compound & symmetry & case & theory & remark & result & measured \\
\hline
La$_2$AgGaSe$_5$ & Cmc2$_1$ & - & r²SCAN+rVV10 & - & vibrational free energy (50 K) 22 meV/atom; vibrational free energy (100 K) 16 meV/atom; vibrational free energy (200 K) -10 meV/atom; vibrational free energy (298 K) -48 meV/atom; vibrational free energy (600 K) -207 meV/atom; vibrational free energy (1000 K) -477 meV/atom & - \\
MgMnV(PO$_4$)$_2$F$_2$ & P$\bar{1}$ & at 300 K & r²SCAN+U & - & frequency below which heat is carried (50%) 86 cm-1; frequency below which heat is carried (90%) 246 cm-1 & - \\
double perovskite Ba$_2$ZnWO$_6$ & - & positive charge carriers (holes) & r²SCAN + SOC & - & Seebeck coefficient at 300 K (doping 1e+18 per cm³) 723 μV/K; Seebeck coefficient at 300 K (doping 1e+19 per cm³) 525 μV/K; Seebeck coefficient at 300 K (doping 1e+20 per cm³) 331 μV/K; Seebeck coefficient at 300 K (doping 1e+21 per cm³) 150 μV/K & - \\
Sn$_6$SiO$_8$ & P6$_3$mc & - & r2SCAN & - & mean electronic permittivity 5.13 & - \\
MgCdO$_2$ & Cm & at 300 K & r2SCAN & - & lattice thermal conductivity 15 W/(m K); isotopically pure lattice thermal conductivity 15 W/(m K); lattice thermal conductivity in 100 nm grains 8.5 W/(m K); lattice thermal diffusivity 6.3 mm²/s; isochoric heat capacity 2.36 MJ/(m³ K); heat capacity weighted anharmonic linewidth percent of frequency 0.96 & - \\
MnZrSnO$_6$ & P4$_2$nm & at 300 K & r²SCAN+U & - & lattice thermal conductivity (a) 15 W/(m K); lattice thermal conductivity (b) 15 W/(m K); lattice thermal conductivity (c) 16 W/(m K) & - \\
Zr$_2$Si & I4/mcm & - & r2SCAN & - & plasma energy 3.5 eV; root mean square Fermi speed 0.46 ×10⁶ m/s; states of both spins at Fermi level 0.43 per eV per atom; electron phonon coupling lambda 0.23; transport electron phonon coupling 0.24; phonon energy below which half of the transport coupling lies 21 meV & - \\
Te2SO7 & Pmn21 & - & r2SCAN & - & powder d 5.26 pm/V; largest d with pump and harmonic polarised alike 9.07 pm/V; Miller ratio 0.176 pm/V & - \\
Cd$_4$Te$_2$SeS & I$\bar{4}$2m & - & HSE06 + SOC & - & undoped conductivity over relaxation time (600 K) 3.2e-05 ×10¹⁸ per Ω m s; undoped conductivity over relaxation time (900 K) 0.0028 ×10¹⁸ per Ω m s & - \\
Bi$_{14}$Mo$_5$O$_{36}$ & C2 & n-type carriers & HSE06 & - & highest power factor over relaxation time (300 K) 3.2 ×10¹⁰ W/(m K² s); highest power factor over relaxation time (600 K) 3.2 ×10¹⁰ W/(m K² s); highest power factor over relaxation time (900 K) 2.8 ×10¹⁰ W/(m K² s) & - \\
WMo$_3$Se$_2$S$_6$ & P$\bar{6}$m2 & at 300 K & r²SCAN+rVV10 & - & median speed (heat carriers along the worst direction) 1.5 km/s; median lifetime (heat carriers along the worst direction) 82 ps & - \\
Sr7Ru4O19 & C2/m & - & r2SCAN & - & rms displacement along one axis at 0 K (Sr) 0.042 Å; rms displacement along one axis at 0 K (Ru) 0.031 Å; rms displacement along one axis at 0 K (O) 0.062 Å & - \\
olivine Fe$_2$SiS$_4$ & - & - & HSE06 & - & electronic permittivity 6.39; refractive index 2.53; birefringence 0.121; reflectance below the gap 0.188; electronic polarisability 19.5 Å³ per formula unit & - \\
IrGeP & Pmn2$_1$ & - & r2SCAN & - & energy above hull 10 meV/atom; cohesive energy 5.33 eV/atom; density 10.29 g/cm³; formation energy with spin-orbit coupling -0.528 eV/atom & - \\
BaGa$_2$O$_3$S & Imm2 & - & r2SCAN & without LO-TO splitting & top optical phonon 776 cm⁻¹ & - \\
K2Zn2Be2Si3O11 & Imma & at 600 K & r2SCAN & - & median free path (heat carriers) 10 nm; median speed (heat carriers) 3.3 km/s; median lifetime (heat carriers) 3.2 ps & - \\
RbIn(SeO$_3$)$_2$ & Pnma & at 300 K & r2SCAN & - & frequency below which heat is carried in 100 nm grains (50%) 44 cm-1; frequency below which heat is carried in 100 nm grains (90%) 160 cm-1 & - \\
ZrTiF$_6$ & R$\bar{3}$m & - & r²SCAN+U and HSE06 & - & strongest infrared line 508 cm-1; strongest infrared line's intensity 1763 km/mol; total infrared intensity 3065 km/mol; highest polar longitudinal frequency 629 cm-1 & - \\
K$_2$CuTaSe$_4$ & Fddd & - & r²SCAN+rVV10 & - & nearest neighbours (Ta–Se) 2.40 Å; nearest neighbours (Cu–Se) 2.44 Å; nearest neighbours (K–Se) 3.44 Å & - \\
α-PbO2-type GeO$_2$ & Pbcn & - & r2SCAN & - & strongest Raman line 407 cm-1; strongest Raman line percent of area 35; strongest Raman line efficiency 36 ×10⁻⁹ per cm per sr; total Raman efficiency 100 ×10⁻⁹ per cm per sr; mean electronic permittivity 4.11 & GeO2 (P42/mnm): electronic permittivity 4.1 (in the basal plane) \\
BaAlSiH & P3m1 & - & r2SCAN & - & largest longitudinal e 0.29 C/m²; largest longitudinal d 3.2 pC/N; largest shear d 4.4 pC/N; size of hydrostatic d 5.3 pC/N; largest longitudinal g 20.3 mV m/N; largest thickness coupling k2 0.7 % & - \\
AuAsO$_4$ & C2/c & at 300 K & r2SCAN & - & median free path (heat carriers) 41 nm; median speed (heat carriers) 2.3 km/s; median lifetime (heat carriers) 18 ps & - \\
ScOF & P2$_1$/c & - & r2SCAN & - & isochoric specific heat at 298 K 0.741 J/(g K) & - \\
BaCaZnSb$_2$ & Cmc2$_1$ & at 300 K & r²SCAN+rVV10 & - & median free path (heat carriers) 18 nm; median speed (heat carriers) 1.7 km/s; median lifetime (heat carriers) 9.7 ps & - \\
G-phase Hf$_6$Co$_7$Al$_{16}$ & - & - & r2SCAN & - & mean phonon frequency (Hf) 110 cm-1; mean phonon frequency (Co) 196 cm-1; mean phonon frequency (Al) 307 cm-1 & - \\
Li$_4$WO$_5$ & P$\bar{1}$ & - & r2SCAN & - & strongest infrared line 635 cm-1; strongest infrared line's intensity 598 km/mol; total infrared intensity 7707 km/mol; highest polar longitudinal frequency 858 cm-1 & - \\
PrP$_5$ & P2$_1$/m & - & r2SCAN & - & mean on site force constant (Pr) 124 N/m; mean on site force constant (P) 193 N/m & - \\
Ba$_3$B$_6$O$_{11}$F$_2$ & P2$_1$ & n-type carriers & HSE06 + SOC & - & Seebeck coefficient at 600 K (doping 1e+18 per cm³) -526 μV/K; Seebeck coefficient at 600 K (doping 1e+19 per cm³) -330 μV/K; Seebeck coefficient at 600 K (doping 1e+20 per cm³) -148 μV/K; Seebeck coefficient at 600 K (doping 1e+21 per cm³) -36 μV/K & - \\
Mg$_2$Al$_4$Si$_5$O$_{18}$ & Cccm & at 600 K & r2SCAN & - & cubic forces at classical thermal displacements percent of harmonic 19; four phonon percent of heat carrying phonons scattering 15; tunnelling percent of conductivity 30 & - \\
Pb3O4 & P42/mbc & at 300 K & r2SCAN & - & lattice thermal conductivity within one 100 nm grain (a) 1.0 W/(m K); lattice thermal conductivity within one 100 nm grain (b) 1.0 W/(m K); lattice thermal conductivity within one 100 nm grain (c) 1.8 W/(m K) & - \\
TaCuAg$_{2}$Te$_{4}$ & #111 & free holes & HSE06 + SOC & - & highest power factor over relaxation time (300 K) 6.0 ×10¹⁰ W/(m K² s); highest power factor over relaxation time (600 K) 19 ×10¹⁰ W/(m K² s); highest power factor over relaxation time (900 K) 31 ×10¹⁰ W/(m K² s) & - \\
AgInSe$_2$ & R$\bar{3}$m & - & r2SCAN & - & mean phonon frequency 101 cm-1; Debye temperature of the mean phonon frequency 194 K; widest phonon gap 0 cm-1; zero point energy 18.8 meV/atom; isochoric specific heat at 298 K 0.256 J/(g K) & AgInSe2 (chalcopyrite, I-42d): Debye temperature 138 K (single crystal) \\